DFT results

Calculations on Li1 Na1 O4 Ta2 (P-3m1) with DFT (PBE) yield an elastic stiffness coefficient c13 of 47.53 GPa, an elastic stiffness coefficient c33 of 249.0 GPa, an elastic stiffness coefficient c44 of 62.24 GPa, a polycrystalline Poisson's ratio ν (Hill average) of 0.231, a polycrystalline P-wave velocity of 5.727 km/s and a transverse sound velocity vt of the polycrystalline aggregate of 3.386 km/s.
With AM05, we obtain for C1 Cr1 N1 V1 (R3m) a total magnetic moment per atom of 0.40 μB/atom.
Calculations on SnCO4 (I-4) (+2.4% biaxial strain in the (001) plane) with GW (G0W0@PBE) yield a calculated energy band gap of 4.57 eV.
In experiments on GaAs (F-43m), the volume is 22.59 Å³/atom (diffraction). Calculations on SC16 gallium(III) arsenide (Pa-3) with RPBE yield an average volume per atom of 23.3 Å³/atom.
With DFT-LDA, we obtain for KO3Cl (Pnma) (remark: doubtful) a harmonic average of the effective mass of holes over crystal directions of 7.485 m_e.
When unstrained Te (hexagonal, P3121) is measured, the band gap is 0.33 eV. Calculations on t-tellurium (under biaxial strain of +2.4% in the (0001) plane) with PBE+D3(BJ) yield a calculated energy band gap of 0.16 eV.
With r2SCAN meta-GGA, we obtain for C1 Hf1 N1 Zr1 (P3m1) an a-axis lattice constant of 3.205 angstrom, a c-axis length of 5.529 angstrom, a calculated density of 9.982 g/cc, a mean NN distance of 2.296 angstrom, a shortest C–neighbor distance in the first coordination shell of 2.289 angstrom and a longest C–neighbour distance in the first coordination sphere of 2.302 angstrom.
With DFT-LDA, we obtain for CdI2-type magnesium iodide a min. optical phonon freq. at Γ (imag. as negative) of 68.49 cm⁻¹.
With DFT (PBE), we obtain for S8 Sn3 Zr1 (R-3m) (under biaxial strain of -0.75% in the (0001) plane) a lattice strain perpendicular to the (0001) planes of 0.340 %.
Calculations on ZrCoBi (F-43m) (-1.5% uniaxial strain along [001]) with MACE-MPA-0 (machine-learned potential) yield an average volume per atom of 19.8 Å³/atom.
With DFT (PBE), we obtain for Mg3 O4 Zn1 (P4/mmm) a relative total energy (Pmmm phase taken as zero) of 1.57 meV per atom.
With GFN1-xTB (tight binding), we obtain for B3P2As (Imm2) a calculated Eg^dir of 2.589 eV.